Lattice constant a: theory against experiment

CdCrF6 (R-3). In the lab it is 5.14 Å (diffraction). Calculations give 5.188 Å with GGA-PBEsol and 5.119 Å with r2SCAN meta-GGA.

EuCu2Sb2 (P4/nmm). Measurements give 4.504 Å (XRD). Calculations give 4.592 Å with PBE+U.

ilmenite CdSnO3. Experiment gives 5.454 Å (ilmenite) and 5.453 Å. Calculations give 5.438 Å with DFT-LDA, 5.556 Å with GGA-PBE, 5.49 Å with r2SCAN meta-GGA, 5.493 Å with GGA-PBEsol and 5.463 Å with HSE06 hybrid DFT.

CeMnNi4 (F-43m). In the lab it is 6.988 Å (cubic MgCu4Sn-type, 300 K, X-ray powder diffraction), 6.989 Å (cubic MgCu4Sn-type, 300 K, neutron powder diffraction) and 6.971 Å (cubic MgCu4Sn-type, 17 K, neutron powder diffraction). Calculations give 6.845 Å with GGA-PBEsol.